Simulation summary

Formula & Space group & System & experiment & Method & Remark & Result \\
\hline
BaRh2B2 & I4/mmm & (101) surface, 11.0 Å film & - & rMS-RPBEl & - & E_vac − E_F 3.61 eV \\
Ba2ZnAsBi & P21/m, No. 11 & - & - & r2SCAN meta-GGA & - & cell volume per atom 36.3 Å³ per atom \\
Sc2Ir5P2 & P4/mmm, No. 123 & point defect V_{Ir}^{×} (12-fold site), 36-atom cell & - & r2SCAN meta-GGA & - & maximum change in position of a host atom 0.212 angstrom \\
MgZnSnO4 & Cm, No. 8 & point defect V_{Mg}^{×} (6-fold site), 28-atom cell & - & r2SCAN50 & - & total spin moment m_s of the cell 2 μ_B; largest atomic spin magnetic moment 0.879 μ_B \\
K2PbSn2Se4 & C2/m & (010) surface, 4.2 Å film & - & r2SCAN meta-GGA & - & conduction band minimum below the vacuum level 3.53 eV \\
CoCuAu4Sn8 & P-1, No. 2 & - & - & optB88-vdW & - & average DOS within approximately ±0.4 eV of the Fermi level 0.433 states/eV per atom \\
Au5Ag2(001) & C2/c, No. 15 & 7.5 Å film & - & rev-vdW-DF2 & doubtful: it includes the strain energy of another functional's geometry & γ_surf 1.27 J/m2 \\
Ti3Cu & P4/mmm, No. 123 & point defect V_{Ti}^{×} (next to 12 Ti), 32-atom cell, Cu-rich & - & HSE06 hybrid DFT & doubtful: it includes the strain energy of another functional's geometry & formation energy E_f 3.75 eV \\
Sc5SiSe5 & C2/m, No. 12 & - & - & vdW-DF2 & doubtful: it includes the strain energy of another functional's geometry & formation energy from the elements -1.59 eV/atom \\
MgCu2SiS4 & Pmn21, No. 31 & point defect Sb_{Mg}, 1 in 4 & - & SevenNet-0 (machine-learned potential) & - & substitution energy E_sub 3.04 eV \\
La2Ir2Pt2P3 & I-4m2, No. 119 & point defect V_{Pt}^{×}, 36-atom cell & - & HSE12 & - & average DOS within approximately ±0.4 eV of the Fermi level 0.221 states/eV per atom \\
Mo2Co3RhCu2 & C222, No. 21 & - & - & r2SCAN-L & - & average DOS within approximately ±0.4 eV of the Fermi level 0.741 states/eV per atom \\
Nb5Cr4Fe(101) & P4/mmm, No. 123 & 9.0 Å film & - & optB88-vdW & - & total magnetic moment per atom 0.57 μ_B/atom \\
PbS2(100) & Pnnm, No. 58 & 10.8 Å film & - & HSE06 hybrid DFT & - & computed minimum vertical band gap 1.208 eV \\
Zr3C2Si & P63/mmc & neutral Si vacancy, 36-atom cell & - & r2SCAN meta-GGA & - & average nearest-neighbor outward relaxation at the defect site -0.014 angstrom; maximum change in position of a host atom 0.076 angstrom \\
MnFeS2 & P-4m2 & sheet, 1 layer & - & rVV10 & doubtful & cleavage energy 0.42 J/m2 \\
ordered CdSe0.6Te0.4(100) & I-4m2, No. 119 & 8.8 Å film & CdSe0.6Te0.4 (hexagonal, P63mc): band gap = 1.55 eV (film, optical absorption) & HISS & - & computed minimum vertical band gap 2.318 eV \\
Ba3Cu2O6 & I4/mmm & (101) surface, 7.7 Å film & - & optPBE-vdW & doubtful: it includes the strain energy of another functional's geometry & γ_surf 0.73 J/m2 \\
NiCu3(001) & Pmmn, No. 59 & 4.3 Å film & - & r2SCAN meta-GGA & - & E_vac − E_F 4.82 eV \\
Rb2ZrBr6(111) & Fm-3m, No. 225 & 6.1 Å film & - & r2SCAN+rVV10 & - & IP 6.70 eV \\
ordered Hf0.5Zr0.5TiAs & Cmcm, No. 63 & - & - & HSE06 hybrid DFT & - & computed band gap 0.00 eV \\
Ni2AgCuIn8 & P422 & (110) surface, 13.9 Å film & - & DFT (PBEsol) & - & average DOS within approximately ±0.2 eV of the Fermi level 0.513 states/eV per atom \\
MgCu2SiS3Se & Cm, No. 8 & point defect O_{S} (site 1 of 2), 1 in 15 & - & HSEsol & - & computed widest DOS gap near the Fermi level E_F 2.711 eV; computed electronic gap between occupied and empty levels 2.711 eV \\
Pd5Bi2 & P-1, No. 2 & point defect V_{Pd}^{×} (site 3 of 4), 28-atom cell, Bi-rich & - & DFT (PBEsol) & - & formation energy E_f 0.11 eV \\
Na3CrO4(100) & I-42m, No. 121 & 10.0 Å film & - & HSE06 hybrid DFT & - & total magnetic moment per atom 0.12 μ_B/atom \\
A15 V3Ge & Pm-3n & Rh substituting for V, 1 in 24 & - & r2SCAN meta-GGA & - & substitution energy E_sub -1.07 eV \\
ordered Sn0.5Ge0.5 & P21, No. 4 & point defect V_{Sn}^{×} (site 2 of 3), 24-atom cell & - & DFT (PBEsol) & - & computed electronic gap between occupied and empty levels 0.000 eV \\
Ca2In3 & Fdd2 & - & - & MACE-MPA-0 (machine-learned potential) & - & lowest zone-centre optic mode frequency (negative when imaginary) 44.01 1/cm \\
Sr4IrS6 & R-3c, No. 167 & - & - & LAK & - & R(589 nm) 18.19 %; 589 nm refractive index 2.486; optical extinction coefficient at a wavelength of 589 nm 0.058; 193 nm refractive index 2.049; optical extinction coefficient at a wavelength of 193 nm 1.202 \\
BiAsSe(110) & Pnma, No. 62 & 7.0 Å film & - & r2SCAN meta-GGA & - & γ_surf 0.37 J/m2 \\
Mg5ZnGa4 & P4/mmm & - & - & HISS & - & average DOS within approximately ±0.2 eV of the Fermi level 0.282 states/eV per atom \\
Ca5Ga & P4/mmm, No. 123 & - & - & r2SCAN+D4 & doubtful: it includes the strain energy of another functional's geometry & formation energy from the elements -0.14 eV/atom \\